DFT results

## cubic BAs in F-43m
r²SCAN results
stiffness matrix element C33: 289 GPa
stiffness matrix element C44: 157 GPa
stiffness matrix element C66: 157 GPa
experiment: C44 = 149 GPa (zinc blende, single crystal, 300 K, picosecond ultrasonics with literature bulk modulus)

## tetragonal TlInTe2 in I4/mcm
r²SCAN+rVV10 results
E_coh: 2.98 eV atom⁻¹

## ferric selenite (Fe2(SeO3)3) in P63/m, No. 176
PBE+D3 results
remark: D3 may have made this false
lattice parameter a: 7.904 angstrom
unit cell dimension c: 7.422 angstrom
experiment: a = 7.872, c = 7.326 Å (293 K, diffraction)

## Ba3Er2P4S16 in Pbcn, No. 60
r²SCAN+D3 results
heat of formation: -1.4 eV atom⁻¹

## monoclinic gallium sesquisulfide in Cc, No. 9
OFR2 results
lattice parameter a: 11.144 angstrom
unit-cell edge length b: 6.398 angstrom
unit cell dimension c: 7.016 angstrom
crystallographic angle β: 121.08 deg
experiment: a = 11.117, b = 6.404, c = 7.03 Å (powder, X-ray diffraction, on the paper's own axes)

## rock-salt ZrC in Fm-3m
RPBE results
lattice parameter a: 4.733 angstrom
experiment: a = 4.7 Å

## NaAl11O17 in P63/mmc
r²SCAN+D3 results
V/N: 10 Å³ per atom
experiment: volume = 10.53 Å³/atom (diffraction)

## NaSb in P21/c, No. 14
PBE+D3 results
V/N: 28 Å³ per atom
experiment: volume = 29.80 Å³/atom (diffraction)

## CaFe2O4-type strontium indate
B3LYP results
lattice parameter a: 9.960 angstrom
unit-cell edge length b: 3.303 angstrom
unit cell dimension c: 11.624 angstrom
experiment: a = 9.809, b = 3.265, c = 11.449 Å (diffraction, on the paper's own axes)

## copper iron sulfide (CuFeS2) in I-42d, No. 122, on the r2SCAN structure
PBE0 results
computed direct gap Eg^dir: 2.39 eV
experiment: CuFeS2 (I-42d): smallest direct gap = 0.76 eV (film, spectroscopic ellipsometry)

## α-calcium silicon nitride
r²SCAN results
V/N: 12 Å³ per atom
experiment: volume = 12.11 Å³/atom (150 K, diffraction)

## LuNiC2 in Amm2
HSEsol results
heat of formation: -0.4 eV atom⁻¹

## Cs2ZnGe3Te8 in P212121, No. 19, on the r2SCAN+rVV10 structure
B3LYP results
remark: it relaxed far from the starting structure
computed direct gap Eg^dir: 1.51 eV
experiment: band gap = 1.07 eV (orthorhombic)

## jamesonite (Pb4FeSb6S14)
r²SCAN0 results
B0: 27 GPa

## hematite (iron(III) oxide)
r²SCAN+D4 results
V/N: 10 Å³ per atom
experiment: volume = 10.06 Å³/atom (diffraction)

## Ag8SnSe6 in Pmn21, No. 31
r²SCAN results
remark: it relaxed far from the starting structure
lattice parameter a: 8.057 angstrom
unit-cell edge length b: 7.843 angstrom
unit cell dimension c: 11.028 angstrom
experiment: a = 11.07 Å (β', 298 K, on the paper's own axes)

## Ru3Sn7 in Im-3m, No. 229
PBEsol results
heat of formation: -0.2 eV atom⁻¹

## Mn3Ta2O8 in I41/a, No. 88
HSE06, corrected for spin-orbit coupling results
computed E_gap: 3.8 eV

## thulium sesquisulfide (Tm2S3) in Ia-3, No. 206
rVV10 results
lattice parameter a: 12.586 angstrom
experiment: a = 12.489 Å (diffraction)

## dinickel phosphide (Ni2P) in P-62m, No. 189
r²SCAN results
spin moment per Ni atom: 0.00 Bohr magnetons

## D03 Fe3Ga in Fm-3m, No. 225
MS2 results
stiffness matrix element C33: 225 GPa
stiffness matrix element C44: 145 GPa
stiffness matrix element C66: 145 GPa

## NaCl-type ytterbium monophosphide
PBE+D3 results
B0: 72 GPa
experiment: bulk modulus = 104 GPa (295 K, synchrotron powder X-ray diffraction under pressure)

## DGG garnet
revPBE results
remark: of the electrons alone, at long wavelengths
index of refraction (n): 2.05
birefringence magnitude: 0.000

## selenium tetrachloride (SeCl4) in C2/c, No. 15
RPBE results
remark: it relaxed far from the starting structure
V/N: 42 Å³ per atom
experiment: volume = 27.18 Å³/atom (diffraction)